DFT results

## CsScCdS3 (Cmcm)
DFT-PBEsol results
formation energy from the elements: -1.35 eV per atom

## monoclinic YTaS4 (P2/m, No. 10)
rVV10 results
formation energy from the elements: -1.49 eV per atom

## trigonal MnSeS (P3m1, No. 156), (1,1) superlattice
rev-vdW-DF2 results
formation energy from the elements: -0.57 eV per atom

## TaNbB4 (P6/mmm), 2 + 2 superlattice
RPA@r2SCAN results
formation energy from the elements: -0.70 eV per atom

## cubic Cr3Sn (Pm-3n, No. 223)
rVV10 results
remark: doubtful: it includes the strain energy of another functional's geometry
formation energy from the elements: 0.32 eV per atom

## orthorhombic MnFe6Pt (Pmm2, No. 25)
MACE-MPA-0 (machine-learned potential) results
formation energy from the elements: 0.00 eV per atom

## rhombohedral TiVN2 (R-3m, No. 166), (2,2) superlattice
DFT (r2SCAN) results
formation energy from the elements: -1.58 eV per atom

## tetragonal HfPdRuCu (P4/mmm, No. 123), (1,1) superlattice
DFT (LDA) results
remark: doubtful: it includes the strain energy of another functional's geometry
formation energy from the elements: -0.50 eV per atom

## Fe3Pd2Pt2Ni (I4mm), 1 + 1 superlattice
hybrid DFT (HSE06) results
remark: doubtful: it includes the strain energy of another functional's geometry
formation energy from the elements: -0.42 eV per atom

## cubic RuGe (Pm-3m, No. 221)
DFT (LDA) results
formation energy from the elements: -0.29 eV per atom

## monoclinic KAuCl4 (C2/c, No. 15)
PET-OMAD-S+D3(BJ) (machine-learned potential) results
formation energy from the elements: -1.02 eV per atom
experimental value: KAuCl4 (P21/c): formation enthalpy -609 kJ/mol (isoperibol solution calorimetry)

## orthorhombic Ta2NiRh (Pmm2, No. 25), (3,3) superlattice
r2SCAN+rVV10 results
formation energy from the elements: -0.29 eV per atom

## MgYCuAs2 (P3m1)
vdW-DF2 results
formation energy from the elements: -0.82 eV per atom

## orthorhombic HfRhPdAg (Pmmm, No. 47)
PET-OMAD-S (machine-learned potential) results
formation energy from the elements: -0.62 eV per atom

## orthorhombic AuIn (Pnma, No. 62)
MS0 results
remark: doubtful: it includes the strain energy of another functional's geometry
formation energy from the elements: -0.29 eV per atom
experimental value: AuIn (phase not stated): formation enthalpy -10.8 kcal/mol, or -0.234 eV/atom (298.15 K)

## trigonal Ag2AuIn (P3m1, No. 156)
DFT (r2SCAN) results
formation energy from the elements: -0.01 eV per atom